When Mo3Pt4Co (Cmm2) (at the lattice parameters of Mo3Ru4Co) is calculated with r2SCAN+rVV10, the DOS near E_F (about ±0.2 eV) is 0.837 states/eV per atom. When TiMnCoSn (F-43m) is calculated with HSE06 hybrid DFT, the heat of formation is 0.12 eV/atom. We ran RPA@r2SCAN on Ti2Nb2CN (P3m1) and found that its heat of formation is -0.86 eV/atom. We ran r2SCAN meta-GGA on C2Si3 (Imma) (at 4.5 GPa) and found that its maximum distance from Si to its first-shell neighbors is 1.889 Å and its relative volume change is -2.809 %. We ran SCAN on K4ThO4 (C2/m) and found that its CBM effective mass is 0.73 m_e. We ran PET-OMAD-S (machine-learned potential) on Zr4N5 (I4/m) and found that its volume per atom is 12.8 Å³/atom. We ran TM on DyIBr (P21/m) (on the lattice of LaIBr) and found that its calculated band gap is 0.00 eV. We ran rVV10 on CH3N3O2Se (P-1) (at 2 GPa) (remark: without LO-TO splitting) and found that its highest-frequency Γ mode without LO–TO splitting is 3113 1/cm. We ran HSE06 hybrid DFT on NaGaTe2 (P-4m2) and found that its absorption edge at α = 10 μm⁻¹ is 3.018 eV, its optical reflectance for 589 nm light is 20.64 %, its RI at 589 nm is 2.650, its imaginary part of the refractive index at 589 nm is 0.182, its RI at 193 nm is 2.090 and its imaginary part of the refractive index at 193 nm is 1.910. We ran DFT (PBEsol) on a nanosheet of HfSn2S6 (+4.8% in-plane biaxial strain) (remark: doubtful) and found that its orientationally averaged effective hole mass (harmonic average) is 1.446 m_e. We ran r2SCAN meta-GGA on ordered Zn0.5Cd0.5SnO3 (R3) and found that its orientationally averaged effective hole mass (harmonic average) is 2.119 m_e. When FeMn2S4 (C2/m) is calculated with HSE06 hybrid DFT (remark: doubtful: the cell isn't fully relaxed), the volume per atom is 16.9 Å³/atom. We ran HSE06+D3 on Hf2Pt2S3Se5 (P3m1) (-1% uniaxial strain along [1-100]) and found that its volume per atom is 22.5 Å³/atom. When ordered Ti0.5Zr0.5N (P-6m2) is calculated with r2SCAN meta-GGA, the volume per atom is 10.8 Å³/atom. We ran DD-r2SCANH on ordered Mg0.5Zn0.5S (P-4m2) (under biaxial strain of +1.5% in the (001) plane, other dimensions fixed) and found that its calculated minimum direct energy gap is 4.379 eV. When TiPdPb (F-43m) is calculated with DFT (PBEsol) (remark: without LO-TO splitting), the highest-frequency Γ mode without LO–TO splitting is 203 1/cm. When SrCa2N2 (P-3m1) is calculated with PET-MAD-S 1.6 (machine-learned potential), the wavenumber of the lowest-lying optical phonon at the Brillouin zone centre (negative if imaginary) is 99.07 1/cm. When CuGe4 (P3121) is calculated with BEEF-vdW, the heat of formation is 0.23 eV/atom. We ran M08-SO on CTe2 (P42/mnm) and found that its calculated band gap is 2.62 eV. When ordered Cs0.5K0.5Te0.5Se0.5 (P3m1) is calculated with MS1, the volume per atom is 46.5 Å³/atom. We ran AM05 on ZrNi2In5 (I4/mmm) (+1% isotropic strain within the (001) plane) and found that its DOS near E_F (about ±0.2 eV) is 0.380 states/eV per atom, its ΔE vs. the undeformed cell is 2.152 meV/atom and its ⟨σ_∥⟩ (tension positive) is 1.628 GPa. When Y2MnZn4Ga3 (P-4m2) is calculated with PET-OMat-S (machine-learned potential), the volume per atom is 18.4 Å³/atom. We ran SOGGA11 on ordered Mo0.75W0.25O3 (Cm) (+2% isotropic strain within the (001) plane) (remark: doubtful) and found that its CBM effective mass is 1.23 m_e. We ran DFT (PBEsol) on PuGe (Pnma) (+1.5% biaxial strain in the (100) plane, other dimensions held) (remark: doubtful) and found that its ΔE vs. the undeformed cell is 4.894 meV/atom. We ran PET-OMat-S (machine-learned potential) on cubic AgTaO3 (at the lattice parameters of KTaO3) and found that its bulk modulus B is 186 GPa. When Pt2CuAl4 (I4/mmm) (at the lattice parameters of Co2CuAl4) is calculated with r2SCAN meta-GGA, the ⟨d_NN⟩ is 2.582 Å and the mean bond length between the Pt site and its 13 nearest neighbours is 2.682 Å. We ran SOGGA11 on Ag7Ni2 (I4/mmm) (starting from the Immm structure) and found that its DOS near E_F (about ±0.2 eV) is 0.668 states/eV per atom, its maximum site-projected spin moment is 0.516 Bohr magnetons and its energy relative to the I4/mmm phase is -45.79 meV/atom. We ran SCAN+rVV10 on Mo3S4Te2 (P3m1) and found that its volume per atom is 20.8 Å³/atom. When Cs2MgGeS4 (I-42m) is calculated with B1WC, the calculated minimum direct energy gap is 3.960 eV. We ran HSE06 hybrid DFT on Ni2ZnSi2 (C2/m) and found that its volume per atom is 13.6 Å³/atom. We ran DFT (PBEsol) on Ni3Fe (I4/mmm) and found that its volume per atom is 10.6 Å³/atom. In experiments on Ni3Fe (Pm-3m), the volume is 11.14 Å³/atom (diffraction). When Au3NiIn2 (P3m1) is calculated with DFT (PBEsol), the DOS near E_F (about ±0.2 eV) is 0.420 states/eV per atom.